First-principles data

## wurtzite indium phosphide (space group P63mc)
PET-OMAD-S (machine-learned potential) results
formation energy: -0.20 eV per atom
measured: InP (sphalerite, F-43m): formation enthalpy = -22 kcal/mol (298 K)

## magnesium chloride (MgCl2) (space group I-42d)
PBE results
bulk modulus: 4 GPa

## La2MoO6 (space group P-31m)
PET-OMat-S (machine-learned potential) results
volume: 14.9 Å³ per atom
measured: La2MoO6 (I-42m): volume = 14.85 Å³/atom (diffraction)

## fluorite-type CoSi2 (space group Fm-3m), +0.5% biaxial strain in the (001) plane
PBEsol results
calculated band gap: 0.00 eV

## ScLuAl2Se6 (space group P21/c)
r2SCAN results
mean distance from the Se site to its first shell of neighbours: 2.551 Å

## carbon (C) (space group R-3m), initial space group R-3m, form 1
GFN1-xTB (tight binding) results
energy relative to the P63/mmc structure: 1.42 meV/atom

## ZnMn2O4 (space group Imma), -1% biaxial strain in the (001) plane
MS2 results
net magnetic moment: 0.29 μB per atom

## β-tellurium trioxide, (0001)-plane biaxial strain: -1.5%
PBEsol results
energy relative to the unstrained cell: 2.615 meV/atom
mean in-plane stress, positive in tension: -2.090 GPa